formula & space group & system & theory & remark & result & experiment \\
\hline
CeKSiS$_{4}$ & P2$_{1}$/m, no. 11 & nitrogen replacing sulfur (N$_{\mathrm{S}}$) (site 2 of 3), 6.25% N doping & LDA+U & doubtful & calculated widest DOS gap near the Fermi level E$_{F}$ 1.140 eV & undoped CeKSiS4 (P21/m): optical gap = 2.68 eV (powder, diffuse reflectance) \\
ScRuCoP$_{2}$ (scandium ruthenium cobalt phosphide) & I$\bar{4}$m2, no. 119 & (100) slab, slab thickness = 5.7 Å & GGA-PBEsol & - & near-Fermi-level density of states (DOS, window half-width ≈ 0.2 eV) 0.746 states/eV per atom & - \\
Li4HF3 & Pm-3m & neutral H vacancy, 32-atom cell & GW (G0W0@r²SCAN) & - & calculated highest occupied to lowest unoccupied eigenvalue gap 4.510 eV & - \\
BiSc$_{8}$Sb$_{3}$S$_{4}$ & Fmm2, no. 42 & - & r²SCAN & - & near-Fermi-level density of states (DOS, window half-width ≈ 0.4 eV) 0.470 states/eV per atom; formation energy referenced to the Pmmn phases of Sc$_{2}$SbS and Sc$_{2}$BiS 1.266 meV per atom & - \\
FeAg2CuO4 & P2/m & neutral O interstitial, 32-atom cell & r²SCAN & doubtful & largest displacement of a host atom 0.515 Å & - \\
Ca2ZnGa3Al4 & P-4m2 & Cu substituting for Ga (4-fold site), 1 in 12 & r²SCAN & - & energy of substitution -0.05 eV & - \\
MgCu2Se2 & R-3m & (11-20) surface, 7.8 Å film & PBEsol+D3 & - & conduction band minimum below the vacuum level 3.95 eV & - \\
intermetallic Pd$_{3}$Cu$_{13}$ & Amm2, no. 38 & neutral palladium antisite on the copper site (Pd$_{\mathrm{Cu}}$) (site 5 of 7), Pd-rich case, periodic cell with 32 atoms & HSE & doubtful: it includes the strain energy of another functional's geometry & formation energy -0.13 eV & - \\
intermetallic Hf$_{2}$PtPb & P4/mmm, no. 123 & - & GGA-PBEsol & - & transverse elastic wave velocity in the polycrystal 1.474 km/s; Θ$_{D}$ (elastic) 184.2 K & - \\
BaCuBiTe3 & P-1 & - & r²SCAN & - & a-axis lattice constant 4.460 Å; b-axis lattice constant 9.643 Å; unit-cell edge length c 9.778 Å & - \\
K$_{2}$SiH$_{6}$ & Fm$\bar{3}$m, no. 225 & neutral fluorine interstitial (F$_{\mathrm{i}}$), supercell size: 36 atoms & HSE & - & largest displacement of a host atom 2.571 Å & - \\
Cs$_{2}$ZnSi (cesium zinc silicide) & Cmcm, no. 63 & gallium replacing zinc (Ga$_{\mathrm{Zn}}$), site fraction 1/8 & HSE & - & calculated widest DOS gap near the Fermi level E$_{F}$ 0.743 eV; calculated highest occupied to lowest unoccupied eigenvalue gap 0.000 eV & - \\
VCu2 & I4/mmm & (110) surface, 8.8 Å film & GGA-PBEsol & - & surface energy per unit area 2.22 J/m² & - \\
Sc3PdO & Cmcm & (110) surface, 12.7 Å film & GGA-PBEsol & - & surface energy per unit area 1.48 J/m² & - \\
C54 TiGe$_{2}$ & - & - & r²SCAN & - & ΔH$_{f}$ -0.40 eV per atom & - \\
RbIn$_{4}$I$_{5}$ (rubidium indium iodide) & I4/m, no. 87 & - & r²SCAN & - & directionally averaged hole effective mass (harmonic mean) 0.527 m_0 & - \\
wurtzite-derived BeSiN$_{2}$ & - & sodium replacing silicon (Na$_{\mathrm{Si}}$), site fraction 1/8 & SevenNet-l3i5 (machine-learned potential) & - & energy of substitution 9.62 eV & - \\
intermetallic Sc$_{5}$Pd$_{4}$Zn & P4/mmm, no. 123 & (110) slab, slab thickness = 6.9 Å & HSE & - & work function Φ 3.65 eV & - \\
intermetallic Nb$_{2}$V$_{3}$Al & P6$_{3}$/mmc, no. 194 & - & PET-MAD-S 1.6 (machine-learned potential) & - & bulk modulus 148 GPa & - \\
η-Sn$_{4}$Au & Ccce, no. 68 & (001) slab, slab thickness = 6.5 Å & r²SCAN & doubtful & near-Fermi-level density of states (DOS, window half-width ≈ 0.2 eV) 0.530 states/eV per atom & - \\
TiV3Mo4Pd4 & I4mm & - & r²SCAN-L & - & atomic volume 15.0 Å^3/atom & - \\
α′-InAg$_{3}$ & Pm$\bar{3}$m, no. 221 & vanadium replacing silver, site fraction 1/24 & r²SCAN+D3(BJ) & - & near-Fermi-level density of states (DOS, window half-width ≈ 0.4 eV) 0.353 states/eV per atom; spin polarization P close to the Fermi level 10.19 %; total magnetic moment per cell 3.009 μ_B; maximum local spin moment 2.879 μ_B & - \\
Ga$_{3}$Al$_{2}$N$_{3}$As$_{2}$ & C2, no. 5 & - & MS-PBEl & - & conduction-band effective mass 0.12 m_0 & - \\
CaLaNi$_{4}$Ge$_{2}$ (calcium lanthanum nickel germanide) & P$\bar{6}$m2, no. 187 & (11$\bar{2}$0) slab, slab thickness = 6.1 Å & GGA-PBEsol & - & surface energy per unit area 1.43 J/m² & - \\
intermetallic IrPtCuAl & F$\bar{4}$3m, no. 216 & palladium replacing platinum (Pd$_{\mathrm{Pt}}$), site fraction 1/8 & MACE-MPA-0 (machine-learned potential) & - & energy of substitution 0.10 eV & - \\
BaNi4O8 & R-3m & W substituting for Ni (site 1 of 2), 6.25% W & r²SCAN & doubtful: the average over energy may be far from the value at the Fermi level itself, and can even change the other way & near-Fermi-level density of states (DOS, window half-width ≈ 0.4 eV) 0.240 states/eV per atom; spin polarization P close to the Fermi level 73.81 % & - \\
intermetallic FeCoNi$_{4}$ & Pmm2, no. 25 & - & r²SCAN & - & near-Fermi-level density of states (DOS, window half-width ≈ 0.4 eV) 0.816 states/eV per atom; spin polarization P close to the Fermi level -66.43 %; maximum local spin moment 3.023 μ_B & - \\
Ti2ZnN & P63/mmc & Bi substituting for Zn, 1 in 8 & LDA & doubtful: it includes the strain energy of another functional's geometry & energy of substitution -0.73 eV & - \\
Y$_{6}$Al$_{2}$C (yttrium aluminum carbide) & Fm$\bar{3}$m, no. 225 & (111) slab, slab thickness = 5.5 Å & r²SCAN & - & near-Fermi-level density of states (DOS, window half-width ≈ 0.2 eV) 1.235 states/eV per atom & - \\
TiTaC$_{2}$ (titanium tantalum carbide) & I4$_{1}$/amd, no. 141 & - & HSEsol & - & near-Fermi-level density of states (DOS, window half-width ≈ 0.4 eV) 0.220 states/eV per atom & - \\
La3AuS6 & P-1 & (110) surface, 14.2 Å film & HSE & doubtful: the cells may differ in a second way, such as a distortion that only some of them made, so their differences needn't come from the stated change & surface energy per unit area 0.53 J/m² & - \\
MoIr3 & P63/mmc & - & GGA-PBEsol & - & a-axis lattice constant 5.481 Å; unit-cell edge length c 4.370 Å & a = 5.487, c = 4.385 Å (polycrystal, X-ray powder diffraction) \\